First-principles data

We ran PET-OMat-S (machine-learned potential) on rhombohedral ScF$_{3}$ (R$\bar{3}$c) and found that its volume is 16.8 Å³ per atom. When ScF3 (Pm-3m) is measured, the volume is 16.15 Å³/atom (300 K, diffraction).
When WO2 (R3m) is calculated with PBE+D3(BJ), the volume is 11.6 Å³ per atom. Measurements on WO2 (P21/c) find a volume of 11.09 Å³/atom (diffraction).